Computed values

| crystal | space group | case | measured | theory | remark | result |
|---|---|---|---|---|---|---|
| CaRhAsF | P4/nmm | - | - | DFT (PBEsol) | - | ΔE_f -1.97 eV atom⁻¹ |
| Ga3Al2P3Sb2 | Imm2 | - | - | HSE06 hybrid DFT | - | average volume per atom 23.5 Å3/atom |
| intermetallic Ti4Mo3 | R-3m | (10-11)-oriented surface, 11.3 Å film | - | r2SCAN meta-GGA | - | calculated E_gap 0.00 eV |
| Ti3VC2N2 | Cm | (010)-oriented surface, 4.5 Å film | - | HSE06 hybrid DFT | - | calculated E_gap 0.00 eV |
| beryllium mercury zinc sulfide Be2HgZnS4 | Cm | (010)-oriented surface, 5.5 Å film | - | HSEsol | - | calculated minimum direct band gap 3.114 eV |
| GeBi2Te4 | R-3m | Ta substituting for Ge, 1 in 4 | - | DFT-LDA | doubtful: the moment doesn't fit the electron count, so bands are partly filled on this k-mesh | total spin moment m_s of the cell 2.571 μB; largest local magnetic moment (spin contribution) 1.143 μB |
| orthorhombic mercury oxide | - | - | a = 6.613, b = 5.521, c = 3.522 Å (diffraction, on the paper's own axes) | r²SCAN+D3(BJ) | - | length of lattice vector b 5.531 Å; lattice parameter c 3.540 Å |
| FePt5 | P-62m | (10-10) surface, 8.2 Å film | - | HSE03 | - | magnetization M 1.02 Bohr magnetons per atom |